Relaxed structures from a DFT study of Re on Zn's site in ZnSe (F-43m)

They can include metastable forms and reference structures, such as a clean host or a free molecule. Learned potentials proposed many of the starting structures, and made any amorphous part.

A periodic cell (ReSe64Zn63, charge +3, atomic moments summing to 1.7 μB), relaxed in r2SCAN with forces of up to 0.11 eV/Å left:
128
Lattice="-11.333 0 11.333 0 11.333 11.333 -11.333 11.333 0" pbc="T T T"
Zn -5.668 5.671 0.018
Zn -2.934 2.937 0.115
Zn -8.407 8.412 0.102
Zn -2.93 0.111 2.929
Zn -5.692 2.86 2.855
Zn -0.113 2.937 2.933
Zn -8.479 5.651 2.853
Zn -2.857 5.696 2.856
Zn -11.231 8.411 2.926
Zn -5.645 8.483 2.855
Zn -8.403 11.23 2.93
Se -4.251 4.252 4.251
Se -7.081 7.083 4.252
Se -9.919 9.921 4.277
Se -12.746 12.747 4.279
Zn -8.478 2.861 5.641
Zn -2.856 8.483 5.644
Zn -5.666 0.022 5.666
Zn -2.855 2.86 5.691
Zn -11.315 5.671 5.665
Zn -5.666 5.67 5.666
Zn -0.019 5.671 5.667
Zn -14.162 8.507 5.688
Zn -8.478 8.483 5.688
Zn -11.331 11.336 5.716
Zn -5.667 11.321 5.666
Zn -8.504 14.166 5.688
Se -7.082 4.252 7.082
Se -9.919 7.086 7.083
Se -4.251 7.083 7.082
Se -12.752 9.916 7.09
Se -7.084 9.921 7.084
Se -15.582 12.747 7.084
Se -9.913 12.755 7.092
Se -12.747 15.584 7.085
Zn -8.403 0.112 8.402
Zn -11.22 2.937 8.399
Zn -0.103 8.411 8.406
Zn -2.933 11.227 8.4
Zn -5.642 2.861 8.477
Zn -14.163 5.692 8.503
Zn -8.477 5.696 8.476
Zn -2.854 5.651 8.479
Zn -16.978 8.507 8.504
Zn -11.327 8.511 8.504
Zn -5.689 8.483 8.477
Zn -14.16 11.343 8.506
Zn -8.506 11.33 8.505
Zn -11.339 14.165 8.507
Zn -5.689 14.166 8.504
Zn -8.505 16.984 8.504
Se -9.92 4.282 9.919
Se -12.753 7.094 9.913
Se -7.083 7.086 9.919
Se -15.576 9.916 9.914
Se -9.917 9.918 9.917
Se -4.278 9.921 9.919
Se -18.386 12.748 9.919
Se -12.749 12.751 9.917
Se -7.092 12.755 9.913
Se -15.58 15.584 9.919
Se -9.914 15.579 9.914
Se -12.746 18.392 9.92
Zn -8.401 2.936 11.219
Zn -2.927 8.411 11.229
Zn -11.334 5.724 11.332
Zn -5.666 5.671 11.314
Zn -14.162 8.511 11.339
Zn -8.505 8.511 11.326
Zn -16.95 11.337 11.335
Zn -11.333 11.337 11.333
Zn -5.718 11.337 11.33
Zn -14.16 14.165 11.327
Zn -8.507 14.166 11.339
Zn -11.333 16.957 11.333
Re -11.33 22.648 11.336
Se -12.746 4.282 12.747
Se -15.583 7.086 12.747
Se -18.388 9.921 12.747
Se -12.749 9.919 12.749
Se -21.305 12.701 12.691
Se -4.28 12.747 12.746
Se -9.917 12.751 12.749
Se -7.085 15.584 12.747
Se -9.92 18.392 12.746
Se -12.717 21.292 12.713
Se -9.913 7.094 12.753
Se -7.09 9.916 12.752
Se -15.575 12.755 12.753
Se -18.416 15.584 12.761
Se -12.752 15.579 12.752
Se -15.583 18.418 12.76
Zn -8.504 5.693 14.162
Zn -11.339 8.511 14.161
Zn -5.689 8.507 14.162
Zn -14.162 11.331 14.16
Zn -8.506 11.343 14.159
Zn -16.978 14.166 14.162
Zn -11.327 14.166 14.159
Zn -14.162 16.984 14.161
Se -12.746 7.086 15.583
Se -15.583 9.921 15.582
Se -9.914 9.916 15.576
Se -7.084 12.747 15.582
Se -18.417 12.765 15.582
Se -12.753 12.755 15.573
Se -21.237 15.584 15.583
Se -15.585 15.587 15.584
Se -9.919 15.584 15.58
Se -18.414 18.416 15.585
Se -12.761 18.418 15.583
Se -15.583 21.239 15.583
Zn -11.336 11.337 16.948
Zn -8.504 8.507 16.977
Zn -14.163 14.166 16.977
Zn -17 17.003 17
Se -12.747 9.921 18.388
Se -9.92 12.748 18.386
Se -15.582 12.765 18.417
Se -18.415 15.587 18.415
Se -12.762 15.584 18.417
Se -21.238 18.418 18.416
Se -15.585 18.416 18.414
Se -18.415 21.24 18.415
Se -15.582 15.583 21.238
Se -18.416 18.418 21.238
Se -12.689 12.695 21.313
Se -21.284 21.292 21.284

A periodic cell (ReSe64Zn63, charge +1), relaxed in r2SCAN:
128
Lattice="-11.333 0 11.333 0 11.333 11.333 -11.333 11.333 0" pbc="T T T"
Zn -2.858 2.86 0.036
Zn -5.665 5.666 0.006
Zn -8.47 8.471 0.035
Zn -5.674 2.842 2.841
Zn -8.491 5.658 2.842
Zn -2.841 5.678 2.841
Zn -5.657 8.493 2.842
Zn -2.86 0.035 2.86
Zn -0.036 2.861 2.858
Zn -11.297 8.47 2.863
Zn -8.472 11.298 2.861
Se -4.249 4.249 4.25
Se -7.082 7.082 4.251
Se -9.916 9.915 4.261
Se -12.748 12.747 4.26
Zn -5.666 0.006 5.666
Zn -8.491 2.843 5.658
Zn -2.841 2.843 5.674
Zn -11.328 5.666 5.668
Zn -5.666 5.668 5.666
Zn -0.006 5.667 5.665
Zn -14.163 8.504 5.677
Zn -8.491 8.493 5.676
Zn -2.842 8.493 5.657
Zn -11.333 11.335 5.686
Zn -5.666 11.331 5.666
Zn -8.503 14.165 5.675
Se -7.083 4.249 7.083
Se -9.919 7.084 7.085
Se -4.25 7.082 7.082
Se -12.749 9.916 7.087
Se -7.084 9.919 7.085
Se -15.582 12.746 7.083
Se -9.916 12.75 7.087
Se -12.747 15.58 7.083
Zn -8.472 0.035 8.472
Zn -5.658 2.843 8.491
Zn -11.297 2.859 8.475
Zn -14.163 5.678 8.502
Zn -8.492 5.678 8.491
Zn -2.842 5.659 8.49
Zn -16.989 8.504 8.503
Zn -11.33 8.506 8.503
Zn -5.676 8.493 8.491
Zn -0.035 8.471 8.469
Zn -14.163 11.338 8.502
Zn -8.504 11.333 8.503
Zn -2.861 11.298 8.472
Zn -11.336 14.165 8.503
Zn -5.676 14.165 8.502
Zn -8.503 16.991 8.503
Se -9.918 4.261 9.918
Se -12.75 7.087 9.915
Se -7.084 7.084 9.919
Se -15.578 9.916 9.916
Se -9.917 9.917 9.917
Se -4.261 9.916 9.917
Se -18.405 12.747 9.917
Se -12.749 12.748 9.917
Se -7.087 12.75 9.916
Se -15.582 15.58 9.918
Se -9.916 15.578 9.916
Se -12.749 18.403 9.916
Zn -8.475 2.86 11.296
Zn -11.333 5.69 11.333
Zn -5.668 5.667 11.327
Zn -14.163 8.506 11.336
Zn -8.503 8.506 11.33
Zn -2.862 8.472 11.297
Zn -16.98 11.335 11.333
Zn -11.333 11.335 11.333
Zn -5.687 11.335 11.333
Zn -14.163 14.165 11.329
Zn -8.503 14.165 11.336
Zn -11.333 16.982 11.332
Re -11.329 22.649 11.332
Se -12.748 4.26 12.748
Se -15.581 7.083 12.747
Se -18.404 9.915 12.749
Se -12.749 9.917 12.749
Se -21.273 12.724 12.726
Se -15.578 12.75 12.75
Se -9.917 12.748 12.749
Se -4.26 12.747 12.748
Se -12.749 15.578 12.75
Se -7.083 15.58 12.748
Se -9.916 18.402 12.749
Se -12.731 21.265 12.731
Se -9.916 7.087 12.75
Se -7.087 9.916 12.75
Se -18.422 15.576 12.754
Se -15.579 18.418 12.755
Zn -8.503 5.678 14.163
Zn -11.336 8.506 14.163
Zn -5.677 8.504 14.162
Zn -14.163 11.333 14.162
Zn -8.503 11.338 14.163
Zn -16.99 14.165 14.163
Zn -11.33 14.165 14.162
Zn -14.163 16.991 14.163
Se -12.747 7.084 15.581
Se -15.581 9.919 15.582
Se -9.916 9.916 15.579
Se -12.75 12.75 15.579
Se -7.083 12.746 15.582
Se -18.421 12.756 15.578
Se -21.244 15.576 15.577
Se -15.584 15.583 15.584
Se -9.918 15.58 15.582
Se -18.416 18.415 15.583
Se -12.755 18.417 15.58
Se -15.579 21.243 15.579
Zn -8.503 8.504 16.988
Zn -11.333 11.335 16.979
Zn -14.164 14.165 16.99
Zn -17 17.002 16.999
Se -12.749 9.916 18.405
Se -9.917 12.747 18.406
Se -15.577 12.756 18.422
Se -18.415 15.583 18.415
Se -12.755 15.575 18.423
Se -21.244 18.418 18.419
Se -15.583 18.415 18.416
Se -18.42 21.243 18.42
Se -15.577 15.575 21.244
Se -18.419 18.418 21.244
Se -12.725 12.722 21.275
Se -21.267 21.264 21.268

A periodic cell (ReSe64Zn63, atomic moments summing to 4.1 μB), relaxed in r2SCAN:
128
Lattice="-11.333 0 11.333 0 11.333 11.333 -11.333 11.333 0" pbc="T T T"
Zn -2.851 2.854 0.003
Zn -5.665 5.666 0
Zn -8.478 8.48 0.005
Re -11.33 11.326 0.002
Zn -5.666 2.833 2.832
Zn -8.501 5.667 2.833
Zn -2.853 0.007 2.853
Zn -0.004 2.855 2.852
Zn -11.328 8.48 2.855
Zn -8.48 11.331 2.853
Se -4.249 4.247 4.249
Se -7.084 7.082 4.249
Se -9.917 9.916 4.25
Se -12.748 12.748 4.248
Zn -5.667 0.002 5.666
Zn -8.501 2.833 5.666
Zn -2.832 2.833 5.666
Zn -11.333 5.666 5.668
Zn -5.667 5.667 5.666
Zn -0.001 5.667 5.665
Zn -14.168 8.499 5.668
Zn -8.501 8.502 5.667
Zn -11.334 11.335 5.667
Zn -5.666 11.335 5.667
Se -7.084 4.247 7.084
Se -9.916 7.081 7.083
Se -4.249 7.082 7.084
Se -12.75 9.915 7.082
Se -7.082 9.915 7.083
Se -15.583 12.749 7.083
Se -9.916 12.748 7.082
Se -12.75 15.582 7.083
Zn -8.48 0.007 8.479
Zn -5.667 2.833 8.501
Zn -11.33 2.853 8.482
Zn -14.168 5.67 8.498
Zn -8.501 5.668 8.501
Zn -2.833 5.667 8.5
Zn -16.998 8.499 8.499
Zn -11.334 8.501 8.499
Zn -5.667 8.502 8.501
Zn -0.006 8.48 8.478
Zn -14.167 11.334 8.499
Zn -8.499 11.335 8.499
Zn -2.852 11.331 8.481
Zn -11.333 14.168 8.499
Zn -8.498 16.999 8.498
Se -9.918 4.248 9.918
Se -12.75 7.081 9.916
Se -7.083 7.081 9.917
Se -15.584 9.915 9.917
Se -9.916 9.915 9.916
Se -4.249 9.916 9.918
Se -18.418 12.748 9.918
Se -12.75 12.749 9.916
Se -7.081 12.748 9.916
Se -15.584 15.582 9.916
Se -9.916 15.582 9.916
Se -12.749 18.415 9.917
Zn -8.481 2.855 11.329
Zn -11.333 5.67 11.333
Zn -5.667 5.667 11.333
Zn -14.167 8.501 11.332
Zn -8.499 8.501 11.334
Zn -2.855 8.48 11.328
Zn -17 11.335 11.332
Zn -11.333 11.335 11.333
Zn -5.666 11.335 11.333
Zn -14.167 14.168 11.333
Zn -8.499 14.168 11.332
Zn -11.333 17 11.333
Se -12.748 4.248 12.748
Se -15.583 7.081 12.75
Se -18.417 9.916 12.749
Se -4.248 12.747 12.749
Se -12.75 15.582 12.75
Se -7.082 15.581 12.75
Se -9.917 18.415 12.749
Se -9.916 7.081 12.75
Se -12.75 9.915 12.75
Se -7.082 9.915 12.75
Se -15.584 12.748 12.75
Se -9.916 12.749 12.75
Se -21.193 12.804 12.806
Se -18.407 15.591 12.755
Se -15.593 18.404 12.755
Se -12.808 21.189 12.809
Zn -14.165 5.668 14.165
Zn -8.499 5.67 14.168
Zn -16.999 8.502 14.165
Zn -11.333 8.501 14.167
Zn -5.669 8.5 14.167
Zn -14.167 11.335 14.167
Zn -8.499 11.334 14.167
Zn -16.998 14.168 14.168
Zn -11.334 14.168 14.167
Zn -14.168 16.999 14.168
Se -12.749 7.081 15.583
Se -15.583 9.915 15.584
Se -9.916 9.915 15.584
Se -12.75 12.748 15.585
Se -7.082 12.748 15.584
Se -18.406 12.753 15.593
Se -21.243 15.591 15.592
Se -15.583 15.582 15.584
Se -9.916 15.582 15.584
Se -18.416 18.414 15.584
Se -12.755 18.404 15.594
Se -15.592 21.243 15.593
Zn -14.165 8.502 16.999
Zn -8.499 8.5 16.997
Zn -11.333 11.335 16.999
Zn -19.831 14.168 17.001
Zn -14.168 14.169 16.999
Zn -17 17.001 16.999
Se -12.749 9.916 18.417
Se -9.917 12.748 18.418
Se -15.591 12.753 18.408
Se -18.415 15.582 18.416
Se -12.755 15.59 18.409
Se -21.244 18.404 18.406
Se -15.583 18.414 18.416
Se -18.406 21.243 18.407
Zn -17.001 14.169 19.831
Se -12.803 12.801 21.197
Se -15.591 15.59 21.245
Se -18.405 18.404 21.245
Se -21.19 21.188 21.191

A periodic cell (ReSe64Zn63, charge +2, atomic moments summing to 0.9 μB), relaxed in r2SCAN:
128
Lattice="-11.333 0 11.333 0 11.333 11.333 -11.333 11.333 0" pbc="T T T"
Zn -5.665 5.667 0.016
Zn -2.878 2.883 0.065
Zn -8.449 8.451 0.063
Zn -5.681 2.851 2.849
Zn -8.489 5.657 2.848
Zn -2.846 5.686 2.849
Zn -5.654 8.49 2.849
Zn -2.888 0.07 2.889
Zn -0.08 2.902 2.897
Zn -11.263 8.444 2.893
Zn -8.451 11.274 2.884
Se -4.249 4.251 4.252
Se -7.083 7.082 4.252
Se -9.92 9.921 4.266
Se -12.744 12.746 4.269
Zn -5.667 0.015 5.666
Zn -8.489 2.85 5.653
Zn -2.845 2.849 5.68
Zn -11.322 5.67 5.665
Zn -5.667 5.669 5.667
Zn -0.011 5.669 5.667
Zn -14.165 8.507 5.68
Zn -8.488 8.491 5.678
Zn -2.845 8.491 5.654
Zn -11.332 11.334 5.703
Zn -5.666 11.323 5.667
Zn -8.501 14.163 5.68
Se -7.084 4.251 7.082
Se -9.92 7.085 7.082
Se -4.249 7.082 7.082
Se -12.753 9.915 7.089
Se -7.085 9.918 7.083
Se -15.582 12.748 7.083
Se -9.913 12.752 7.09
Se -12.746 15.582 7.084
Zn -8.445 0.071 8.444
Zn -11.253 2.903 8.436
Zn -0.072 8.443 8.439
Zn -2.882 11.273 8.449
Zn -5.652 2.851 8.484
Zn -14.167 5.681 8.507
Zn -8.487 5.686 8.484
Zn -2.845 5.657 8.485
Zn -16.986 8.503 8.505
Zn -11.33 8.506 8.504
Zn -5.68 8.49 8.484
Zn -14.164 11.34 8.504
Zn -8.502 11.331 8.505
Zn -11.337 14.165 8.505
Zn -5.678 14.167 8.504
Zn -8.499 16.989 8.508
Se -9.918 4.271 9.919
Se -12.753 7.089 9.915
Se -7.084 7.085 9.916
Se -15.579 9.915 9.916
Se -9.917 9.917 9.917
Se -4.266 9.919 9.916
Se -18.399 12.749 9.918
Se -12.749 12.749 9.917
Se -7.087 12.752 9.915
Se -15.581 15.583 9.916
Se -9.913 15.577 9.916
Se -12.745 18.399 9.919
Zn -8.455 2.884 11.269
Zn -11.333 5.705 11.333
Zn -5.668 5.668 11.317
Zn -14.164 8.507 11.338
Zn -8.502 8.507 11.328
Zn -2.884 8.451 11.269
Zn -16.97 11.335 11.334
Zn -11.333 11.335 11.333
Zn -5.697 11.335 11.332
Zn -14.164 14.164 11.327
Zn -8.502 14.164 11.339
Zn -11.333 16.967 11.333
Re -11.332 22.647 11.335
Se -12.747 4.271 12.748
Se -12.749 9.916 12.75
Se -21.286 12.707 12.696
Se -9.917 12.749 12.75
Se -4.267 12.749 12.749
Se -9.921 18.399 12.748
Se -12.736 21.287 12.707
Se -15.582 7.085 12.751
Se -9.913 7.089 12.752
Se -18.4 9.918 12.751
Se -7.087 9.915 12.751
Se -15.579 12.752 12.751
Se -18.419 15.579 12.75
Se -12.753 15.577 12.751
Se -7.085 15.583 12.751
Se -15.583 18.417 12.751
Zn -8.5 5.681 14.16
Zn -11.337 8.507 14.162
Zn -5.68 8.503 14.162
Zn -14.164 11.331 14.161
Zn -8.502 11.34 14.162
Zn -16.988 14.167 14.162
Zn -11.329 14.165 14.161
Zn -14.167 16.989 14.158
Se -12.746 7.085 15.585
Se -15.581 9.918 15.583
Se -9.913 9.915 15.578
Se -7.084 12.748 15.584
Se -18.418 12.755 15.579
Se -12.753 12.752 15.577
Se -21.24 15.579 15.58
Se -15.583 15.584 15.583
Se -9.92 15.582 15.583
Se -18.416 18.415 15.584
Se -12.759 18.419 15.578
Se -15.582 21.245 15.58
Zn -8.501 8.507 16.986
Zn -11.334 11.335 16.963
Zn -14.166 14.163 16.987
Zn -17 17.002 17
Se -12.746 9.922 18.4
Se -9.922 12.746 18.398
Se -15.58 12.755 18.421
Se -18.415 15.584 18.416
Se -12.759 15.579 18.42
Se -21.24 18.419 18.422
Se -15.583 18.415 18.416
Se -18.416 21.245 18.42
Se -15.579 15.578 21.249
Se -18.415 18.417 21.249
Se -12.711 12.704 21.307
Se -21.265 21.286 21.292

A periodic cell (ReSe27Zn26, charge +3, net moment 2 μB), relaxed in HSE06 with forces of up to 0.21 eV/Å left:
54
Lattice="-8.4998 0 8.4998 0 8.4998 8.4998 -8.4998 8.4998 0" pbc="T T T"
Zn -2.925 2.929 0.12
Zn -5.59 5.596 0.1
Zn -5.662 2.848 2.841
Zn -2.845 5.665 2.847
Zn -2.916 0.114 2.916
Zn -0.116 2.928 2.923
Zn -8.401 5.594 2.912
Zn -5.586 8.407 2.913
Se -4.248 4.243 4.252
Se -7.087 7.092 4.269
Se -9.903 9.903 4.275
Zn -5.582 0.115 5.583
Zn -8.382 2.929 5.575
Zn -0.1 5.595 5.588
Zn -2.919 8.402 5.581
Zn -2.837 2.847 5.661
Zn -11.311 5.691 5.689
Zn -5.655 5.664 5.653
Zn -8.495 8.5 5.705
Zn -5.69 11.316 5.69
Se -7.091 4.274 7.092
Se -9.914 7.084 7.086
Se -4.271 7.092 7.088
Se -12.722 9.904 7.095
Se -7.085 9.913 7.086
Se -9.904 12.728 7.094
Zn -5.579 2.925 8.382
Zn -2.911 5.596 8.397
Zn -8.5 5.712 8.499
Zn -11.295 8.501 8.503
Zn -5.706 8.502 8.496
Zn -8.498 11.301 8.501
Re -8.493 16.952 8.505
Se -15.664 9.85 9.832
Se -9.907 4.275 9.908
Se -12.728 7.091 9.913
Se -7.085 7.084 9.915
Se -9.913 9.913 9.914
Se -4.276 9.905 9.907
Se -12.748 12.746 9.935
Se -7.091 12.729 9.909
Se -9.883 15.627 9.88
Zn -5.688 5.691 11.31
Zn -8.503 8.503 11.294
Zn -11.31 11.315 11.309
Se -9.909 7.093 12.731
Se -7.095 9.904 12.726
Se -9.937 12.745 12.75
Se -12.75 9.944 12.75
Se -15.562 12.747 12.751
Se -12.748 15.563 12.75
Se -12.749 12.746 15.564
Se -15.616 15.628 15.619
Se -9.823 9.837 15.68

A periodic cell (ReSe27Zn26, charge -1, net moment 2 μB), relaxed in HSE06:
54
Lattice="-8.4998 0 8.4998 0 8.4998 8.4998 -8.4998 8.4998 0" pbc="T T T"
Se -7.08 7.069 4.242
Se -9.911 9.904 4.229
Se -4.249 4.233 4.251
Zn -8.496 8.503 5.649
Zn -5.665 5.674 5.67
Zn -11.34 11.303 5.664
Zn -8.49 14.167 5.691
Se -7.079 4.248 7.086
Se -9.919 7.085 7.082
Se -4.232 7.071 7.083
Se -12.777 9.903 7.09
Se -7.074 9.907 7.079
Se -9.923 12.72 7.075
Re -8.497 0.085 8.501
Zn -8.5 5.67 8.5
Zn -11.354 8.503 8.503
Zn -5.644 8.502 8.496
Zn -14.171 11.347 8.534
Zn -8.499 11.334 8.5
Zn -11.298 14.171 8.513
Zn -5.699 14.17 8.486
Se -9.83 15.568 9.844
Se -9.917 4.248 9.917
Se -12.765 7.071 9.918
Se -7.079 7.085 9.919
Se -9.922 9.907 9.923
Se -4.221 9.904 9.913
Se -7.074 12.721 9.926
Se -12.739 12.766 9.921
Se -15.55 9.945 9.962
Zn -11.334 5.674 11.329
Zn -14.169 8.516 11.336
Zn -11.341 11.346 11.339
Zn -5.661 11.304 11.335
Zn -16.975 11.353 11.334
Zn -14.154 14.18 11.342
Zn -8.51 14.166 11.31
Zn -11.274 16.942 11.277
Zn -8.503 8.503 11.351
Se -12.749 9.928 12.75
Se -9.926 12.764 12.744
Se -9.918 7.069 12.76
Se -7.085 9.905 12.773
Se -15.574 12.765 12.757
Se -12.749 15.62 12.75
Zn -11.331 8.519 14.163
Zn -14.16 11.347 14.159
Zn -8.524 11.355 14.165
Zn -11.345 14.181 14.156
Zn -14.225 16.942 14.222
Se -9.948 9.949 15.541
Se -12.758 12.765 15.577
Se -15.665 15.567 15.658
Zn -11.33 11.35 16.967

A periodic cell (ReSe27Zn26, charge -3, net moment 2 μB), relaxed in HSE06:
54
Lattice="-8.4998 0 8.4998 0 8.4998 8.4998 -8.4998 8.4998 0" pbc="T T T"
Zn -8.47 11.245 2.82
Zn -5.607 8.445 2.894
Se -4.249 4.243 4.251
Se -7.097 7.038 4.254
Se -9.938 9.893 4.264
Zn -2.893 8.443 5.604
Zn -5.693 5.649 5.7
Zn -8.495 8.49 5.65
Zn -11.318 11.343 5.688
Se -7.086 4.196 7.092
Se -4.246 7.039 7.104
Se -9.916 7.057 7.084
Se -12.744 9.892 7.064
Se -7.083 9.911 7.085
Se -9.912 12.781 7.089
Re -8.512 0.452 8.489
Zn -8.501 5.625 8.499
Zn -11.351 8.491 8.503
Zn -5.649 8.493 8.495
Zn -14.203 11.233 8.53
Zn -2.794 11.237 8.483
Zn -8.5 11.37 8.5
Zn -11.238 14.253 8.622
Se -9.766 15.795 9.777
Se -9.902 4.195 9.917
Se -12.748 7.038 9.901
Se -7.085 7.061 9.914
Se -9.916 9.911 9.914
Se -4.254 9.889 9.94
Se -12.748 12.749 9.888
Se -7.087 12.782 9.911
Se -15.454 9.878 10.063
Zn -8.613 14.252 11.246
Zn -11.301 5.648 11.304
Zn -8.507 8.493 11.348
Zn -5.683 11.343 11.31
Zn -11.348 11.363 11.34
Zn -14.156 14.129 11.341
Zn -11.276 16.91 11.283
Se -12.749 9.942 12.75
Se -7.057 9.89 12.736
Se -9.901 12.75 12.738
Se -12.751 15.569 12.749
Se -9.897 7.038 12.751
Se -15.6 12.754 12.762
Zn -8.515 11.252 14.178
Zn -14.151 11.363 14.159
Zn -11.348 14.125 14.154
Zn -14.222 16.91 14.219
Zn -16.883 14.255 14.262
Se -10.062 9.905 15.417
Se -12.749 12.743 15.611
Se -15.726 15.796 15.733
Zn -14.253 14.25 16.881

A periodic cell (ReSe27Zn26, charge -2, net moment 1 μB), relaxed in HSE06:
54
Lattice="-8.4998 0 8.4998 0 8.4998 8.4998 -8.4998 8.4998 0" pbc="T T T"
Zn -2.793 2.791 0.009
Se -4.235 4.219 4.248
Se -7.057 7.045 4.256
Se -9.899 9.902 4.253
Zn -2.877 8.396 5.569
Zn -8.478 8.482 5.647
Zn -5.667 5.627 5.688
Zn -11.32 11.309 5.677
Se -7.063 4.196 7.107
Se -4.233 7.032 7.09
Se -9.903 7.062 7.08
Se -12.751 9.891 7.088
Se -7.062 9.902 7.076
Se -9.897 12.735 7.079
Re -8.695 0.347 8.366
Zn -8.49 5.637 8.497
Zn -11.344 8.478 8.507
Zn -5.636 8.491 8.489
Zn -8.482 11.338 8.502
Zn -14.166 11.275 8.584
Zn -11.224 14.219 8.557
Se -9.766 15.706 9.817
Se -9.881 4.209 9.923
Se -12.747 7.043 9.915
Se -7.064 7.063 9.91
Se -15.58 9.836 9.927
Se -9.908 9.898 9.918
Se -4.229 9.882 9.928
Se -7.06 12.734 9.917
Se -12.708 12.763 9.91
Zn -11.307 5.635 11.304
Zn -14.158 8.504 11.326
Zn -8.492 8.486 11.341
Zn -16.925 11.276 11.31
Zn -11.324 11.34 11.349
Zn -5.659 11.301 11.322
Zn -14.134 14.154 11.347
Zn -8.526 14.209 11.271
Zn -11.25 16.941 11.287
Se -9.88 7.014 12.732
Se -12.756 9.921 12.729
Se -9.897 12.766 12.73
Se -7.054 9.877 12.752
Se -15.56 12.749 12.756
Se -12.732 15.595 12.754
Zn -8.479 11.317 14.141
Zn -14.129 11.351 14.163
Zn -11.34 14.141 14.159
Zn -16.907 14.202 14.235
Zn -14.221 16.908 14.241
Se -10.131 10.002 15.331
Se -12.746 12.756 15.607
Se -15.738 15.711 15.718
Zn -14.238 14.225 16.92

A periodic cell (ReSe27Zn26, charge +4, net moment 1 μB), relaxed in HSE06 with forces of up to 0.16 eV/Å left:
54
Lattice="-8.4998 0 8.4998 0 8.4998 8.4998 -8.4998 8.4998 0" pbc="T T T"
Zn -5.574 5.567 0.123
Zn -2.987 3.004 0.166
Zn -5.664 2.854 2.842
Zn -2.856 5.668 2.841
Zn -2.935 0.135 2.939
Zn -8.365 5.564 2.938
Zn -0.184 3.025 3.012
Zn -5.55 8.364 2.958
Se -4.25 4.244 4.249
Se -7.095 7.091 4.279
Se -9.894 9.898 4.282
Zn -8.32 3.033 5.473
Zn -2.968 8.356 5.523
Zn -5.568 0.137 5.555
Zn -0.141 5.562 5.553
Zn -2.837 2.853 5.654
Zn -11.315 5.713 5.692
Zn -5.65 5.668 5.652
Zn -8.489 8.499 5.721
Zn -5.694 11.306 5.699
Se -7.105 4.292 7.093
Se -9.92 7.094 7.083
Se -4.271 7.095 7.096
Se -12.729 9.9 7.097
Se -7.085 9.914 7.088
Se -9.9 12.718 7.096
Zn -5.533 2.989 8.335
Zn -2.932 5.565 8.371
Zn -8.502 5.744 8.495
Zn -11.289 8.503 8.503
Zn -5.717 8.504 8.491
Zn -8.501 11.287 8.499
Re -8.495 16.944 8.503
Se -15.654 9.789 9.796
Se -9.9 4.293 9.9
Se -12.732 7.094 9.9
Se -7.085 7.094 9.911
Se -9.919 9.914 9.907
Se -4.274 9.899 9.899
Se -7.099 12.718 9.903
Se -12.749 12.755 9.943
Se -9.905 15.653 9.853
Zn -5.69 5.712 11.3
Zn -8.514 8.502 11.271
Zn -11.313 11.307 11.292
Se -9.907 7.093 12.716
Se -7.108 9.9 12.713
Se -12.753 9.957 12.745
Se -9.968 12.768 12.727
Se -12.752 15.568 12.747
Se -15.538 12.765 12.764
Se -12.757 12.759 15.547
Se -15.6 15.652 15.642
Se -9.84 9.78 15.71

A periodic cell (ReSe27Zn26, charge +1, net moment 2 μB), relaxed in HSE06:
54
Lattice="-8.4998 0 8.4998 0 8.4998 8.4998 -8.4998 8.4998 0" pbc="T T T"
Zn -5.67 5.676 0.031
Zn -2.836 0.038 2.842
Zn -5.669 2.842 2.831
Zn -2.826 5.624 2.819
Zn -8.464 5.672 2.849
Zn -0.026 2.861 2.878
Zn -5.587 8.418 2.922
Se -4.247 4.231 4.253
Se -7.077 7.059 4.287
Se -9.903 9.909 4.266
Zn -8.476 2.867 5.616
Zn -0.036 5.672 5.65
Zn -2.913 8.423 5.58
Zn -5.663 0.038 5.657
Zn -2.829 2.841 5.67
Zn -5.671 5.624 5.685
Zn -11.334 5.692 5.671
Zn -8.493 8.501 5.69
Zn -5.676 11.338 5.679
Se -7.095 4.208 7.107
Se -9.913 7.076 7.091
Se -4.268 7.063 7.082
Se -12.738 9.909 7.09
Se -7.08 9.917 7.09
Se -9.906 12.75 7.085
Re -8.5 0.146 8.498
Zn -8.5 5.672 8.499
Zn -2.827 5.677 8.47
Zn -11.323 8.501 8.504
Zn -5.676 8.502 8.496
Zn -14.129 11.34 8.496
Zn -8.498 11.336 8.501
Zn -2.877 11.346 8.503
Se -9.902 4.209 9.895
Se -12.726 7.061 9.922
Se -7.084 7.077 9.91
Se -9.916 9.917 9.912
Se -4.257 9.91 9.913
Se -12.736 12.767 9.919
Se -7.088 12.75 9.918
Se -9.861 15.648 9.868
Se -15.507 9.838 10.001
Zn -5.666 5.691 11.326
Zn -8.504 8.503 11.31
Zn -11.325 11.337 11.318
Se -9.919 7.063 12.717
Se -12.75 9.942 12.749
Se -7.093 9.91 12.737
Se -9.929 12.767 12.739
Se -12.749 15.602 12.75
Se -15.572 12.765 12.759
Se -9.995 9.855 15.497
Se -12.764 12.769 15.578
Se -15.633 15.647 15.636
